First-principles data

| formula | space group | method | remark | result | expt. |
|---|---|---|---|---|---|
| Al₄Si₂C₅ | P2₁/c, no. 14 | HSEsol | - | theoretical minimum direct band gap 2.32 eV; mass per unit volume 3.12 g/cm3; signed distance to the hull of all other phases (positive above) 24 meV atom⁻¹ | - |
| HfTi₂Al₂N₂ | P3̄m1, no. 164 | DFT-r2SCAN | - | formation energy per atom -1.17 eV/atom | - |
| CsPt₅SnTe₂ | P4/mmm, no. 123 | DFT-r2SCAN | - | mass per unit volume 11.80 g/cm3; signed distance to the hull of all other phases (positive above) 85 meV atom⁻¹; cohesion energy 4.57 eV/atom; electronic density of states at the Fermi level N(E_F) 0.46 per eV per atom | - |
| CaF₂ | P4₂/mnm, no. 136 | DFT-r2SCAN | - | average volume per atom 15.8 Å³/atom | CaF2 (Fm-3m): volume 13.59 Å³/atom (298 K, diffraction) |
| Y2Zr2O7 | Fd-3m | r2SCAN+rVV10 | - | K_0 181 GPa | - |
| antifluorite Li₂Te | - | r2SCAN+rVV10 | - | mass per unit volume 3.45 g/cm3; signed distance to the hull of all other phases (positive above) -243 meV atom⁻¹; cohesion energy 3.09 eV/atom | density 3.39 g/cm³ (fluorite, X-ray), cohesive energy 2.97 eV per atom (heats of formation) |
| MgTi₄N₅ | I4/m, no. 87 | DFT-r2SCAN | - | magnetic moment per atom 0.00 Bohr magnetons per atom | - |
| In2TeSe | R3m | DFT-HSE06 | - | theoretical minimum direct band gap 0.80 eV; theoretical E_gap with SO coupling 0.72 eV | - |
| MoIr₅Pt₃ | P4₂/mcm, no. 132 | DFT-r2SCAN | - | rigidity modulus 167 GPa; Young's modulus of elasticity 427 GPa | - |
| CoPt₂ | C2/m, no. 12 | DFT-r2SCAN | - | rigidity modulus 89 GPa; Young's modulus of elasticity 238 GPa | - |
| Ta₃Au₂C₂(101̄0) slab | P3̄m1, no. 164 | DFT-r2SCAN | on (10−10), O next to Ta, H to Au | H₂O dissociated-state energy with the fragments next to each other (r2SCAN meta-GGA) -2.31 eV | - |
| Sc₂Te₃ | P2₁/m, no. 11 | r2SCAN+rVV10 | - | magnetic moment per atom 0.00 Bohr magnetons per atom | - |
| NaSc₆N₂ | P3, no. 143 | a learned potential, on slabs that it relaxed and DFT didn't | - | Wulff-averaged surface energy from slabs optimized by a machine learning interatomic potential without DFT relaxation 0.53 J/m²; relative area of the predominant {hkl} family on the equilibrium crystal shape (ECS), from MLIP-optimized slabs without DFT reoptimization 72 %; flatness of the equilibrium crystal shape from slabs relaxed with a machine-learning potential rather than DFT 4.91; elongation of the Wulff construction from slabs optimized with a machine learning interatomic potential but not with DFT 1; Wulff particle sphericity Ψ (surface slabs relaxed by a machine-learning force field, not DFT) 0.61 | - |
| RhHfTe | P4/nmm | DFT-r2SCAN | - | K_0 74 GPa | - |
| NaBe₆Br₁₃ | R3̄, no. 148 | r2SCAN+rVV10 | - | mass per unit volume 3.52 g/cm3; signed distance to the hull of all other phases (positive above) 89 meV atom⁻¹; cohesion energy 3.30 eV/atom | - |
| Pb₂Ta₂O₇ | Cmc2₁, no. 36 | r2SCAN+rVV10 | - | K_0 109 GPa | - |
| Li₂BeGeS₄ | I4̄, no. 82 | G0W0 with spin-orbit coupling | - | theoretical band-gap energy 4.67 eV | - |
| InTi2OTe2 | P4/mmm | DFT-r2SCAN | - | average volume per atom 23.2 Å³/atom | - |
| Ti₂BN(001) slab | Pmmm, no. 47 | DFT-r2SCAN | - | E_surf 1.66 J/m² | - |
| MnHAsO₃ | P3̄1m, no. 162 | r2SCAN+U+rVV10 | the magnetic order is undecided | maximum local moment m_max 4.29 Bohr magnetons; μ_0M 0.11 T; energy of the lowest non-ferromagnetic order relative to the ferromagnetic state -5 meV per magnetic atom | - |
| NaPd₅(202̄1) slab | P6/mmm, no. 191 | DFT-r2SCAN | - | work function Φ 4.41 eV | - |
| AgSbO₃ | C2/m, no. 12 | SCAN | - | theoretical minimum direct band gap 0.46 eV | AgSbO3 (Fd-3m): band gap 2.3 eV (powder, spectroscopic ellipsometry) |
| GeTa₂O₆ | Cc, no. 9 | an optimally tuned hybrid (PBE-based, with a spin-orbit correction) | - | theoretical optimally tuned hybrid-functional separation between the lowest direct gap and the fundamental gap 0.01 eV | - |
| Ga3F8 | C2/c | DD-r2SCANH with spin-orbit coupling | - | theoretical band-gap energy 5.44 eV | - |